First-principles data

With LDA, we obtain for Co2U (Fd-3m, No. 227) a density of states within about 0.2 eV of the Fermi level of 2.029 states/eV per atom and a largest spin moment on one atom of 0.000 μB. With AM05, we obtain for Ag3Pd2Sn (C2, No. 5) a density of states within about 0.2 eV of the Fermi level of 0.355 states/eV per atom. With r2SCAN, we obtain for L12 FePt3 (Pm-3m, No. 221) (pressure: 10 GPa) (remark: not the ground state) a net magnetic moment of 1.15 μB/atom. In the lab, FePt3 (disordered, Fm-3m) at ambient pressure shows a saturation moment per atom of 1 μB (disordered by plastic deformation, 24.9 at.% Fe). Calculations on NbS4V (C2/m, No. 12) with HSE06+D3(BJ) yield a largest spin moment on one atom of 1.361 μB. Calculations on rubidium tellurate (I4/mmm, No. 139) with PBEsol yield a lowest optical phonon at the zone centre (negative if imaginary) of 95.19 cm⁻¹, a mean electronic relative permittivity of 3.798 and a long-wavelength refractive index (mean over directions) of 1.949. Calculations on Ta3NbO10 (P1) (-1.5% uniaxial strain along [100]) with PBEsol yield a volume of 11.9 Å³/atom. With r2SCAN+rVV10, we obtain for Mo3S6Se2W (Imm2, No. 44) (pressure: 0.5 GPa) a volume of 18.6 Å³/atom. With B3LYP, we obtain for silica (P1, No. 1) (-1% [100] uniaxial strain) a theoretical smallest direct gap of 7.829 eV. When unstrained SiO2 (P42/mnm) is measured, the optical gap is 8.75 eV (single crystal, 290 K, optical absorption threshold). Calculations on Cl6Fe2Pb (P-31m, No. 162) (constrained to the PbMn2Cl6 lattice) with r2SCAN yield a mean distance to the nearest neighbour of 2.546 Å and a mean distance from the Fe site to its 6 nearest neighbours of 2.495 Å. Calculations on MgCdSe2 (R-3m) with PET-OMAD-S (machine-learned potential) yield a volume of 21.4 Å³/atom. With PBEsol, we obtain for BC2Sc2 (I4/mmm, No. 139) (biaxial ε∥ = +1.5%, (001) plane) a lowest optical phonon at the zone centre (negative if imaginary) of 205.9 cm⁻¹. Calculations on Ge2S8SiSn (P-4, No. 81) with MACE-MPA-0 (machine-learned potential) yield a bulk modulus of 22 GPa. Calculations on AsHfPd (P-62m, No. 189) with AM05 yield a density of states within about 0.2 eV of the Fermi level of 0.604 states/eV per atom. Calculations on AsMnORh (Pmmn, No. 59) (↑↓↑↓ spin order) with r2SCAN yield a net magnetic moment of 0.00 μB/atom. Calculations on beta-lead(II) oxide (-0.8% [001] uniaxial strain) with LDA (remark: doubtful) yield a hole mass (harmonic mean over directions) of 5.896 m_e. Calculations on BiBr3 (R-3) with r2SCAN+D3(BJ) yield an elastic constant C13 of 4.77 GPa, an elastic constant C33 of 16.76 GPa, an elastic constant C44 of 4.83 GPa and a Poisson's ratio (Hill average) of 0.278. Calculations on Ba2Cl2PTl (P-6m2, No. 187) (-2.25% uniaxial deformation along [1-100], cell otherwise fixed) with rev-vdW-DF2 (remark: without LO-TO splitting) yield a highest zone-center phonon frequency of 252 cm-1. With r2SCAN+D3(BJ), we obtain for HfTaTe6Zr (R3, No. 146) a density of states within about 0.2 eV of the Fermi level of 0.485 states/eV per atom. Calculations on TiReAs2 (Pmc21) with PET-OMat-S (machine-learned potential) yield a formation energy of -0.41 eV/atom. With HSE06, we obtain for Al4BaSe7 (C2/c, No. 15) a theoretical smallest direct gap of 2.740 eV. With PBEsol, we obtain for LiO2Y (P6_3/mmc, No. 194) a mean electronic relative permittivity of 3.474, an onset of strong absorption (10 per μm) of 4.341 eV, a reflectance at 589 nm of 10.76 %, a refractive index at 589 nm of 1.976, an extinction coefficient at 589 nm of 0.000 and a refractive index at 193 nm of 2.043. Calculations on Ge3Si10Sn (R3m, No. 160) with PBEsol yield a formation energy of 0.05 eV/atom. With WC, we obtain for L12 Fe3Ge a density of states within about 0.2 eV of the Fermi level of 0.768 states/eV per atom, a mean Fermi velocity of 2.352 10⁵ m/s, a spin polarisation near the Fermi level of -61.11 % and a largest spin moment on one atom of 2.110 μB. When it is measured, the ordered moment is 2.2 μB (for Fe, by magnetisation measurements). Calculations on Hg2PbSeTe2 (I4/mmm, No. 139) with PBEsol yield a volume of 27.5 Å³/atom. Calculations on L12 Ni3Pt (Pm-3m, No. 221) (biaxial ε∥ = +1%, (111) plane) with PBEsol+SOC yield a density of states within about 0.2 eV of the Fermi level of 1.682 states/eV per atom, a largest spin moment on one atom of 0.647 μB and a largest orbital moment on one atom, in size of 0.102 μB. Calculations on MnPd6V (P4/mmm, No. 123) (pressure: 10 GPa) with SevenNet-l3i5 (machine-learned potential) yield an elastic constant C44 of 108.8 GPa, a Poisson's ratio (Hill average) of 0.328, a longitudinal speed of sound in a polycrystal of 5.338 km/s, a transverse speed of sound in a polycrystal of 2.704 km/s and an elastic Debye temperature of 372.3 K. With r2SCAN, we obtain for NNiZn (P4/mmm, No. 123) (constrained to the MgNiN lattice) a mean Fermi velocity of 3.850 10⁵ m/s, a spin polarisation near the Fermi level of -44.85 % and a largest spin moment on one atom of 0.633 μB. With PBEsol, we obtain for La2Li3O6Y (C2/m, No. 12) a mean distance from the Li site to its 2 nearest neighbours of 1.782 Å. Calculations on Cd7Pt3 (Im-3m, No. 229) with SevenNet-0 (machine-learned potential) yield a formation energy of -0.26 eV/atom. With rigid-ion Morse (force field), we obtain for cubic perovskite barium titanate (biaxial ε∥ = -1.6%, (001) plane) a volume of 12.7 Å³/atom. Measurements on unstrained BaTiO3 (Pm-3m) find a volume of 12.86 Å³/atom (diffraction). With LDA, we obtain for Hf2N6V3Zr (P-62m, No. 189) a formation energy of -1.56 eV/atom. Calculations on Ag4Ba2Ge3In (P-4m2, No. 115) with PET-OMAD-S (machine-learned potential) (remark: without LO-TO splitting) yield a highest zone-center phonon frequency of 171 cm-1.